L12 Fe3Ga, (001) biaxial strain, ε = +0.75% by PBEsol => density of states within about 0.2 eV of the Fermi level 0.512 states/eV per atom, mean Fermi velocity 2.624 10⁵ m/s, spin polarisation near the Fermi level -13.07 %, largest spin moment on one atom 2.320 μB, energy relative to the unstrained cell 0.300 meV/atom, mean in-plane stress, positive in tension 0.586 GPa [experiment: unstrained Fe3Ga (Fm-3m): ordered moment = 1.7 μB (for Fe)]
B2 ZnAu in Pm-3m by LDA => density of states within about 0.2 eV of the Fermi level 0.234 states/eV per atom, mean Fermi velocity 15.28 10⁵ m/s
hexagonal CaAgGe in P-62m, (0001) biaxial strain, ε = +1% by rSCAN => density of states within about 0.2 eV of the Fermi level 0.530 states/eV per atom, energy relative to the unstrained cell 1.511 meV/atom, mean in-plane stress, positive in tension 1.004 GPa
3C-barium ruthenium trioxide, at the lattice parameters of BaFeO3 by r2SCAN (remark: doubtful) => density of states within about 0.2 eV of the Fermi level 0.264 states/eV per atom, largest spin moment on one atom 1.455 μB
InGa3N3As in P3m1, +2.4% uniaxial strain along [0001], other dimensions held by PBEsol => density of states within about 0.2 eV of the Fermi level 0.114 states/eV per atom, energy relative to the unstrained cell 5.111 meV/atom, uniaxial stress, positive in tension 5.114 GPa
LaFe3Sn2 in P6/mmm, on the lattice of LaRu3Sn2 by WC => density of states within about 0.2 eV of the Fermi level 1.043 states/eV per atom, spin polarisation near the Fermi level -21.10 %, largest spin moment on one atom 2.429 μB
monoclinic Sn2CGe in Cm by PBE => density of states within about 0.2 eV of the Fermi level 0.069 states/eV per atom
tetragonal Pb2ZrTaO6 in P4/mmm, (001) biaxial strain, ε = -1.5% by WC => density of states within about 0.2 eV of the Fermi level 0.419 states/eV per atom, energy relative to the unstrained cell 7.879 meV/atom, mean in-plane stress, positive in tension -6.206 GPa
tetragonal Mn3Fe3GaGe in P4mm, biaxially strained by +2.25% in the (001) plane, cell otherwise fixed by PBE (remark: doubtful) => density of states within about 0.2 eV of the Fermi level 0.842 states/eV per atom
hexagonal La4TiCAs4 in P-6m2 by PBE (remark: doubtful) => density of states within about 0.2 eV of the Fermi level 0.327 states/eV per atom
hexagonal Ti3Ir3GeSi2 in P-62m by SCAN => density of states within about 0.2 eV of the Fermi level 0.561 states/eV per atom
MgPt in Pm-3m by r2SCAN+rVV10 => density of states within about 0.2 eV of the Fermi level 0.467 states/eV per atom, mean Fermi velocity 7.051 10⁵ m/s
NbBiI in P3m1 by PBE+D3(BJ) => density of states within about 0.2 eV of the Fermi level 1.106 states/eV per atom, mean Fermi velocity 2.615 10⁵ m/s
CoCu2Sn in P-6m2 by PBEsol (remark: not the ground state) => density of states within about 0.2 eV of the Fermi level 1.272 states/eV per atom, mean Fermi velocity 2.179 10⁵ m/s, spin polarisation near the Fermi level -63.11 %, largest spin moment on one atom 1.367 μB
monoclinic ZrPt3Si3Ge in Pm by vdW-DF-cx => density of states within about 0.2 eV of the Fermi level 0.440 states/eV per atom
tetragonal Hf2Ti2VN5 in I4mm by r2SCAN => density of states within about 0.2 eV of the Fermi level 0.446 states/eV per atom
monoclinic CrCoNi2B4 in Pm, biaxially strained by +1.5% in the (001) plane, cell otherwise fixed by PBEsol => density of states within about 0.2 eV of the Fermi level 0.457 states/eV per atom, energy relative to the unstrained cell 7.412 meV/atom, mean in-plane stress, positive in tension 9.786 GPa
tetragonal YbPd2Pb2 in I4/mmm by PBEsol => density of states within about 0.2 eV of the Fermi level 0.440 states/eV per atom
tetragonal La2CoO4 in I4/mmm, (001) biaxial strain, ε = -1% by PBEsol => density of states within about 0.2 eV of the Fermi level 0.363 states/eV per atom, spin polarisation near the Fermi level -69.18 %, largest spin moment on one atom 1.336 μB, energy relative to the unstrained cell 2.165 meV/atom, mean in-plane stress, positive in tension -2.858 GPa [experiment: unstrained La2CoO4 (Cmce): ordered moment = 2.9 μB (for Co)]
SnSiGe2 in Fmm2, +3% biaxial strain in the (001) plane by LAK => density of states within about 0.2 eV of the Fermi level 0.034 states/eV per atom
trigonal VHfS2Se2 in P-3m1 by LDA => density of states within about 0.2 eV of the Fermi level 0.411 states/eV per atom, spin polarisation near the Fermi level 58.18 %, largest spin moment on one atom 1.066 μB
zinc-blende FeN in F-43m, at 6 GPa by LDA (remark: doubtful) => density of states within about 0.2 eV of the Fermi level 0.618 states/eV per atom, mean Fermi velocity 3.840 10⁵ m/s
rhombohedral Ti3VC2N2 in R-3m, uniaxially strained by -1.6% along [0001] by PBE => density of states within about 0.2 eV of the Fermi level 0.425 states/eV per atom, energy relative to the unstrained cell 3.424 meV/atom, uniaxial stress, positive in tension -7.068 GPa
Ti2SbAsTe5 in P3m1 by rev-vdW-DF2 => density of states within about 0.2 eV of the Fermi level 0.797 states/eV per atom
orthorhombic P (elemental phosphorus) in Cmce, (010) biaxial strain, ε = +2.4% by PBE+D3(BJ) => density of states within about 0.2 eV of the Fermi level 0.039 states/eV per atom, energy relative to the unstrained cell 9.839 meV/atom, mean in-plane stress, positive in tension 3.561 GPa
HfMoSe4, 2D form by PBE => density of states within about 0.2 eV of the Fermi level 0.522 states/eV per atom
cubic perovskite SrNbO3 in Pm-3m, -1% biaxial strain in the (001) plane by r2SCAN => density of states within about 0.2 eV of the Fermi level 0.238 states/eV per atom, energy relative to the unstrained cell 3.468 meV/atom, mean in-plane stress, positive in tension -4.124 GPa
Ce2AsN2 in I4/mmm, at 2 GPa by r2SCAN+rVV10 (remark: doubtful) => density of states within about 0.2 eV of the Fermi level 0.518 states/eV per atom
AlB2-type TaB2 in P6/mmm by PBE => density of states within about 0.2 eV of the Fermi level 0.325 states/eV per atom, mean Fermi velocity 8.842 10⁵ m/s
trigonal SnSi2 in P3m1, at the lattice parameters of GeSi2 by PBEsol => density of states within about 0.2 eV of the Fermi level 0.113 states/eV per atom
orthorhombic Li4SnSiP4 in Amm2 by PBE => density of states within about 0.2 eV of the Fermi level 0.214 states/eV per atom
Ti3Co3Ge2Si in P-6, +2% biaxial strain in the (0001) plane, other dimensions held by r2SCAN => density of states within about 0.2 eV of the Fermi level 0.772 states/eV per atom, energy relative to the unstrained cell 12.90 meV/atom, mean in-plane stress, positive in tension 7.657 GPa